DFT results

crystal; space group; system; theory; remark; result; experiment
ZrSnSe3Te; P3m1; on the lattice of ZrTiSe3Te; AM05+SOC; -; calculated energy gap 0.00 eV; -
Hg3PtSn8; Pm-3m; -; MS1; -; V/N 26.7 Å³/atom; -
Al₅Ga₂P₄Sb₃; R3m; -; SevenNet-l3i5 (machine-learned potential); -; "elastic tensor component C44 27.29 GPa; polycrystalline Poisson's ratio ν (Hill average) 0.293; empirically predicted hardness HV 4.503 GPa; longitudinal sound velocity vl (polycrystalline) 5.241 km s⁻¹; vt (polycrystal) 2.835 km s⁻¹; θD from the mean sound velocity 324.7 K"; -
RuTa₂CN₂; Pm; -; GGA-PBEsol; -; lowest optical phonon frequency at Γ (imaginary shown as negative) -42.35 cm^-1; -
SnPtS4; P-3m1; +4.5% uniaxial strain along [1-100]; r2SCAN+D3(BJ); -; calculated direct band gap 1.486 eV; -
SnRh₂V; I4/mmm; -; PET-OMat-S (machine-learned potential); -; V/N 15.4 Å³/atom; volume 15.04 Å³/atom (diffraction)
InLaOSe₂; P4/nmm; -; MACE-MPA-0 (machine-learned potential); -; lowest optical phonon frequency at Γ (imaginary shown as negative) -32.23 cm^-1; -
Si₄GeC₃; P-43m; -; HSE; -; V/N 12.6 Å³/atom; -
CrBa₂SbO₆; Fm-3m; +1.5% biaxial strain in (111), no Poisson relaxation; PBE0; without LO-TO splitting; ω_max(Γ) 731 cm^-1; -
Ga₂InZnSr; C2; -; HSE; -; DOS near EF (about ±0.4 eV) 0.245 states/eV per atom; -
V3Mo; Immm; -; GGA-PBEsol; -; intrinsic resistivity at 300 K 19.6 uOhm cm; -
Sr₂LiAsO; P4/mmm; -; r2SCAN+rVV10; -; enthalpy of formation -1.90 eV atom⁻¹; -